DFT-LDA run on SrLiSb (space group P4/nmm) finished: theoretical smallest direct gap = 0.744 eV
r²SCAN run on Y2CN2O2 (space group P-3m1), [11-20], [1-100] shear strain component = +6.75% (remark: without LO-TO splitting) finished: highest zone-center phonon frequency = 2141 cm-1
HISS run on MoPt2 (space group Immm), -0.8% biaxial strain in the (100) plane finished: theoretical band gap = 0.00 eV
MACE-MPA-0 (machine-learned potential) run on Ga2AlMo3Sb3 (space group Fmm2) finished: bulk modulus = 142 GPa
GGA-PBEsol run on Mo2C (space group R-3m) finished: phonon-limited resistivity at 300 K = 12.5 μΩ cm; vs experiment: Mo2C (phase not stated): resistivity 71 μΩ cm
HSE06+BSE run on ZnCs2F4 (space group I4/mmm) finished: binding energy of the lowest direct exciton = 1.635 eV, energy of the lowest bright exciton = 6.710 eV, refractive index at 589 nm with excitons = 1.628
GGA-PBEsol run on InScYMg (space group F-43m) finished: elastic constant C44 = 62.16 GPa, Drude plasma energy (mean over directions) = 2.635 eV, resistivity times mean free path, ρλ (mean over directions) = 21.23 10⁻¹⁶ Ω m², Poisson's ratio (Hill average) = 0.278
GGA-PBEsol run on WCaSe2O2 (space group I4_1) finished: volume = 19.5 Å³/atom
GGA-PBEsol run on Pt2Nb (space group I4/mmm) finished: lowest optical phonon at the zone centre (negative if imaginary) = 111.5 cm⁻¹
PET-OMAD-S (machine-learned potential) run on ordered Mg0.25Zn0.75O (space group P-4m2) finished: volume = 11.8 Å³/atom
RS-DDH run on CN (space group Pnnm) finished: theoretical band gap = 5.47 eV
r²SCAN run on Pt3Sr2Ge (space group R-3m) finished: elastic constant C33 = 176.6 GPa, elastic constant C44 = 21.40 GPa, Poisson's ratio (Hill average) = 0.347, longitudinal speed of sound in a polycrystal = 3.753 km/s, transverse speed of sound in a polycrystal = 1.817 km/s, elastic Debye temperature = 224.0 K
r²SCAN run on Nb4B2SnO (space group P-6m2) finished: lowest optical phonon at the zone centre (negative if imaginary) = 59.94 cm⁻¹
SevenNet-l3i5 (machine-learned potential) run on YAlO3 (space group Pnma), +2.4% uniaxial strain along [100] finished: volume = 10.6 Å³/atom; vs experiment: unstrained YAlO3 (P63/mmc): volume 12.34 Å³/atom (diffraction)
MACE-MPA-0 (machine-learned potential) run on GaCa5 (space group P4/mmm) finished: elastic constant C44 = 17.73 GPa, Poisson's ratio (Hill average) = 0.229, longitudinal speed of sound in a polycrystal = 4.271 km/s, transverse speed of sound in a polycrystal = 2.531 km/s, elastic Debye temperature = 252.6 K
BEEF-vdW run on AlNiPdBa (space group R3m) finished: volume = 23.2 Å³/atom